DFT results

Compound & Space group & Case & Functional & Result & measured \\
\hline
tetragonal antimony trioxide & P-42₁c, no. 114 & - & HSE & computed smallest direct gap 3.337 eV; harmonic mean of the directional hole effective masses 2.003 mₑ & Sb2O3 (Pccn): band gap 3.32 eV (powder, UV-Vis diffuse reflectance) \\
HgS & P3m1 & - & B3PW91 & computed smallest direct gap 0.427 eV & HgS (α (cinnabar, hexagonal), P3121): band gap 2.0 eV \\
Ga2TeSe & P-3m1 & at 2 GPa & TASK & computed smallest direct gap 1.169 eV & GaTe0.5Se0.5 (alloy, monoclinic, C2/m): band gap 1.8 eV (nanostructure, photoluminescence) \\
tetragonal ordered Mg₀.₅Cd₀.₅S & P4/mmm, no. 123 & at 12 GPa & HSE & computed smallest direct gap 2.910 eV & - \\
orthorhombic ScGa₂YN₄ & Pmm2, no. 25 & - & HSE & computed smallest direct gap 3.259 eV & - \\
trigonal W₃S₂Se₄ & P3m1, no. 156 & uniaxial strain ∥ [11-20]: +1% & sX-LDA & computed smallest direct gap 1.009 eV & - \\
tetragonal K₅AgO₂Se & P4/mmm, no. 123 & under uniaxial strain of +2% in the [001] direction, other dimensions fixed & HISS & computed smallest direct gap 3.318 eV; harmonic mean of the directional hole effective masses 1.615 mₑ & - \\
trigonal CdZn₅SSe₅ & P3m1, no. 156 & uniaxial strain ∥ [11-20]: -2.4% & r²SCAN0 & computed smallest direct gap 3.221 eV & - \\
K2NaLaF6 & I4/m & +1.5% biaxial strain in the (001) plane & M05 & computed smallest direct gap 9.177 eV & - \\
MgZn2Cl6 & C2/m & -0.75% biaxial strain in the (001) plane & r²SCAN+rVV10 & computed smallest direct gap 5.189 eV & - \\
monoclinic C₈H₇SbTe₂ & P2₁, no. 4 & - & rVV10 & computed smallest direct gap 0.725 eV & - \\
Xe & Im-3m & - & DSH & computed smallest direct gap 10.27 eV & Xe (Fm-3m): band gap 9.28 eV (experimental value quoted from Haensel et al.) \\
orthorhombic MgSnO₂ & Pmn2₁, no. 31 & same cell size and shape as CdSnO₂ & revTPSS & computed smallest direct gap 2.178 eV & - \\
monoclinic Ba₂Bi₂O₅ & P2₁/c, no. 14 & - & HSE & computed smallest direct gap 3.015 eV & - \\
triclinic CdGe₂O₅ & P-1, no. 2 & - & HSE & computed smallest direct gap 3.705 eV & - \\
rhombohedral Al₇PAs₄Sb₂ & R3m, no. 160 & - & B3LYP & computed smallest direct gap 1.753 eV & - \\